Simulation summary

CaLu2O4 [Pnma, #62] by HSE06 -> energy of formation -3.44 eV/atom
Pb3SnTe4 [R-3m, #166] by HSE06+D3 -> energy of formation -0.40 eV/atom
CrB-type SrSi by r2SCAN -> energy of formation -0.55 eV/atom; vs observed: formation enthalpy = -103.4 kJ/mol (powder, 298 K, Knudsen effusion mass spectrometry and weight loss)
Mg2GaSbN4 [Pmn21, #31] by r2SCAN+rVV10 -> energy of formation -0.61 eV/atom
AlSi28C3 [I-43m, #217] by r2SCAN -> energy of formation 0.15 eV/atom
orthorhombic Ni2Si by LDA -> energy of formation -0.65 eV/atom; vs observed: formation enthalpy = -34.1 kcal/mol (orthorhombic, 298 K)
chalcopyrite CuInSe2 [I-42d, #122] by HSEsol -> energy of formation -0.59 eV/atom; vs observed: formation enthalpy = -200 kJ/mol
CsLiUF8 [I-4] by r2SCAN -> energy of formation -3.39 eV/atom
YPd5Al2 [I4/mmm] by r2SCAN -> energy of formation -0.96 eV/atom
ZnCo2O4 [Fd-3m] by r2SCAN -> energy of formation -1.50 eV/atom
NaCu15Ga16Te16S16 [P1] by r2SCANh -> energy of formation -0.56 eV/atom
CaZr4O9 [C2/m] by r2SCAN -> energy of formation -3.59 eV/atom
Sc4AgCd3 [P4/mmm, #123] by r2SCAN -> energy of formation -0.31 eV/atom
Y5Te7 [C2/m, #12] by r2SCAN+rVV10 -> energy of formation -1.67 eV/atom
PbNd4Te3 [Cmmm, #65] by r2SCAN -> energy of formation -1.51 eV/atom
AgZnGaTe3 [Cm, #8] by HSE06 -> energy of formation -0.46 eV/atom
Pt3Sn2 [Pnma, #62] by r2SCAN -> energy of formation -0.44 eV/atom
TiNb3N4 [Pm-3m] by r2SCAN -> energy of formation -1.31 eV/atom
YNb2O5N [Pnma, #62] by HSE06 -> energy of formation -2.73 eV/atom
Zr7Te [Fm-3m, #225] by r2SCAN -> energy of formation -0.18 eV/atom
ScNiB4 [Pbam] by r2SCAN -> energy of formation -0.60 eV/atom
La4Ga3Ge [Pmm2] by r2SCAN -> energy of formation -0.78 eV/atom
Sn7WO16 [Immm, #71] by r2SCANh -> energy of formation -1.86 eV/atom
ordered Mg1.5Zn0.5Ag3 [P21/m, #11] by r2SCAN -> energy of formation -0.14 eV/atom
Y2PdZn16 [R3m, #160] by r2SCAN -> energy of formation -0.33 eV/atom
ScIrAl5 [P4/mmm] by r2SCAN -> energy of formation -0.69 eV/atom
Pd6BeSb2 [P-62m, #189] by r2SCAN -> energy of formation -0.47 eV/atom
NaLaMgWO6 [C2/m] by r2SCAN -> energy of formation -2.92 eV/atom
Ni2InGe [P21/c, #14] by r2SCAN -> energy of formation -0.21 eV/atom
Ca(SH)Br [P63mc, #186], no spin by r2SCAN+rVV10 -> energy of formation -1.52 eV/atom
ZrS3 [P21/m] by r2SCAN+D4 -> energy of formation -1.44 eV/atom; vs observed: formation enthalpy = -619.8 kJ/mol (powder, assessed value from Chemical Thermodynamics of Zirconium)
Ni4Al [P4/mmm, #123] by r2SCAN+rVV10 -> energy of formation -0.33 eV/atom